Si6GeCSn4 (P-4m2), (1+1) SL by DFT-PBEsol -> calculated energy band gap 0.00 eV
SbNbC2, free-standing 2D crystal by PET-OMat-S+D3(BJ) (machine-learned potential) -> enthalpy of formation 0.81 eV per atom
L10 FePt (P4/mmm) by MS2 -> total magnetic moment per atom 1.68 μB/atom [experiment: net moment 1.7 μB/atom]
SnSiCS, free-standing 2D crystal, two monolayers stacked with a 180° twist, tin above tin by PBE+D3(BJ) -> unit-cell parameter a 3.487 Å, mean NN distance 2.011 Å, thickness between the outermost atoms 10.97 Å, vertical separation of the two layer centers 7.076 Å